PBEsol0 gives In6AlP6Sb [R3m] a cell volume per atom of 25 Å3/atom.
DFT-PBEsol gives the lanthanum germanide LaGe5 [Immm] a cell volume per atom of 20 Å3/atom.
hybrid DFT (HSE06) predicts that kesterite Ag2ZnSiS4 (uniaxial [110] strain of +0.8%) has a calculated energy band gap of 2.8 eV. When unstrained Ag2ZnSiS4 (Pc) is measured, the optical gap is 3.28 eV (at an unstated temperature, by diffuse reflectance spectroscopy).
HISS predicts that the Ir-Cu-Al compound IrCuAl2 [Fm-3m] has a bulk elastic modulus of 189 GPa.